DFT results

r²SCAN+rVV10 predicts that monoclinic Pb(SeO$_3$)$_2$ (P2$_1$/c) has a mean atomic volume of 15.6 Å^3/atom.
r2SCAN meta-GGA gives tetragonal Mg$_2$Zr (I4/mmm) an E$_{form}$ of -0.01 eV atom⁻¹.
PBEsol, Reuss's bound at 300 K predicts that L10 MnPd (P4/mmm) has a Reuss lower bound on the bulk modulus at T = 300 K from GGA-PBEsol of 155.6 GPa.
r2SCAN meta-GGA predicts that monoclinic Ag$_5$Ga (C2/m) has a mean atomic volume of 17.1 Å^3/atom.
r2SCAN meta-GGA predicts that the (211) surface of CuGaGeTe4 (I-4) (remark: may be polar) has a surface formation energy of 0.41 J/m^2.
r2SCAN meta-GGA gives tetragonal Y$_3$Zr$_2$Sb$_3$ (P4/mmm) a total magnetic moment per atom of 0.00 μB/atom.
r²SCAN, from the Fermi surface gives orthorhombic CaRhIn$_4$ (Pmma) a mean intraband plasma frequency of 3.67 eV.
Boltzmann equation in the hybrid HSE06 predicts that α-gallium mononitride (temperature: 300) has an average lattice thermal conductivity at 300 K from the Boltzmann transport equation (HSE06) of 235.04 W m-1 K-1, a smallest eigenvalue of κ$_{lat}$ (HSE06, phonon BTE, T = 300 K) of 231.75 W m-1 K-1, a lattice thermal conductivity anisotropy ratio κ$_{max}$/κ$_{min}$ at 300 K (BTE, HSE06) of 1.02, a phonon ⟨Γ/ω⟩ at 300 K (HSE06, BTE) of 0.18 % and a wave-like tunneling fraction of κ$_L$ at 300 K from the Boltzmann transport equation with HSE06 of 0.02 %. When it is measured, the thermal conductivity is 230 W/(m K) (295 K).
DFT (PBEsol) gives CrB-type vanadium monoboride (Cmcm) a room-temperature resistivity of 9.0 μΩ·cm. Experimentally, it has a resistivity of 35 μΩ cm (293 K).
r2SCAN meta-GGA predicts that cubic BaHg (Pm$\bar{3}$m) has an E$_{form}$ of -0.59 eV atom⁻¹.
r2SCAN meta-GGA predicts that tetragonal ScAgIn$_2$ (P4/mmm) has a ⟨ε$_2$^inter⟩ (λ = 800–2500 nm) of 25.5, a volume-normalized absorption cross-section of a small spherical particle in water, averaged over λ = 700–1350 nm of 6.4 μm² per μm³ and a volume-normalized absorption cross-section of a small spherical particle in water, averaged over λ = 400–700 nm of 16.5 μm² per μm³.
r2SCAN meta-GGA predicts that the rhombohedral Fe$_4$CoAl$_2$ (11$\bar{2}$0) surface (R$\bar{3}$m) has a work function φ of 4.74 eV.
r2SCAN meta-GGA predicts that epsilon-titanium(II) oxide has a shear modulus of 145 GPa and a Young's modulus of 360 GPa.
r²SCAN+rVV10 predicts that orthorhombic NaInSnO$_4$ (Pmc2$_1$) has a shear modulus of 66 GPa and a Young's modulus of 168 GPa.
HSE06 hybrid DFT predicts that LuAl3C3 (P63/mmc) has an E$_{form}$ of -0.41 eV atom⁻¹.
r2SCAN meta-GGA gives tetragonal ScZr$_4$N$_4$ (I4/m) a calculated band gap of 0.00 eV.
Boltzmann equation in r²SCAN predicts that orthorhombic Sr$_3$Nb$_2$O$_7$ (Cmcm) (temperature: 300, grain: 20) (remark: without scattering by electrons; metallic, and in good metals electrons carry most of the heat; the lattice part leaves out scattering by electrons, so may be too high) has a lattice thermal conductivity (κ$_{xx}$ + κ$_{yy}$ + κ$_{zz}$)/3 at 300 K (r2SCAN, BTE) of 2.20 W m-1 K-1, a lattice thermal conductivity along the least conductive direction at 300 K (BTE, r2SCAN) of 1.55 W m-1 K-1, a κ$_L$ anisotropy (max/min) at 300 K from the r²SCAN phonon BTE of 1.70 and an average lattice thermal conductivity at 300 K for a grain size of 20 nm (r2SCAN) of 1.79 W m-1 K-1.
r2SCAN meta-GGA gives cubic Zr$_3$GeO$_8$ (P$\bar{4}$3m) a density of 6.06 g/cc, a formation energy with respect to competing phases of -3 meV per atom and an atomisation energy per atom of 6.91 eV atom⁻¹.
Boltzmann transport in two models of scattering (r²SCAN's bands fitted to HSE06's, with spin-orbit coupling) gives Sr2Sn (Pnma) (temperature: 900, bands: hse06, doping: 20) a dual-sign Seebeck coefficient at 900 K of 10 μV K⁻¹.
r2SCAN meta-GGA gives hexagonal CaIn$_2$P$_2$ (P6$_3$/mmc) a largest eigenvalue of κ$_{lat}$ (r2SCAN, phonon BTE, T = 300 K) of 6.31 W m-1 K-1.
r2SCAN meta-GGA gives the orthorhombic Ba$_3$Ag$_3$Cd$_8$ (100) surface (Immm) a work function φ of 3.22 eV.
r2SCAN meta-GGA predicts that the rhombohedral LiRuO$_3$ (01$\bar{1}$2) surface (R3c) (remark: may be polar) has a surface formation energy of 1.30 J/m^2.
r2SCAN meta-GGA predicts that CuAl2-type iron digermanide has a second-largest principal plasma energy ħω_p as a fraction of the largest of 1, a flat-surface absorptance averaged over the solar spectrum of 41 %, a luminous transmittance in daylight (10 nm film) of 13 %, a −Re(ε)/Im(ε) at a wavelength of 633 nm of 0.00, an optical reflectivity at a wavelength of 633 nm of 57 % and a reflectance difference between polarizations at 633 nm of 4 points.
r2SCAN meta-GGA gives trigonal Hf$_2$Pd$_3$Zn (P$\bar{3}$m1) a total magnetic moment per atom of 0.00 μB/atom.
Boltzmann equation in r²SCAN+U gives BaCaCu2O4 (P4/mmm) (remark: without scattering by spins) a κ$_{lat}$ anisotropy ratio (max/min) at 300 K from BTE calculations using r2SCAN with a Hubbard U correction of 2.53, a lattice thermal conductivity along the least conductive direction at 300 K (BTE, r2SCAN+U) of 3.00 W m-1 K-1, an average lattice thermal conductivity at 300 K from the Boltzmann transport equation with r2SCAN+U of 6.07 W m-1 K-1 and an average κ$_{lat}$ (r2SCAN+U, 300 K, grain size 50 nm) of 4.2 W m-1 K-1.
r²SCAN+U gives the spinel zinc iron oxide (100) surface a surface formation energy of 1.31 J/m^2.
r2SCAN meta-GGA gives tetragonal Li$_2$Ag$_7$Ga$_3$ (I4/mmm) a K$_0$ of 85 GPa.
r2SCAN meta-GGA predicts that Na$_2$MgCrF$_7$ weberite has an E$_{form}$ of -3.31 eV atom⁻¹.
phonons at Γ and the response to a field (r²SCAN+rVV10) gives tetragonal Al$_2$TeSe$_2$ (I4$_1$md) a zero-frequency dielectric constant ε(0) given to AMSET of 7.7 and an effective polar optical phonon energy ħω_po of 35 meV.
r2SCAN meta-GGA predicts that cubic CaMgAl$_4$ (F$\bar{4}$3m) has a r2SCAN logarithmically averaged phonon energy ħω_log of 19.8 meV, a λ$_L$ (clean limit, r2SCAN) of 36 nm, a clean-limit coherence length (r2SCAN) of 445 nm, a spread of SC gap Δ(k) over the FS, r2SCAN of 21 % and a twice the first moment of the Eliashberg function α²F(ω) in r2SCAN of 294 meV².
r²SCAN+rVV10 gives monoclinic AgCuAl$_2$Te$_2$Se$_2$ (C2) a mean atomic volume of 25.6 Å^3/atom.
r²SCAN+rVV10 gives monoclinic Na$_4$PbSi$_2$Se$_6$ (C2) a K$_0$ of 32 GPa.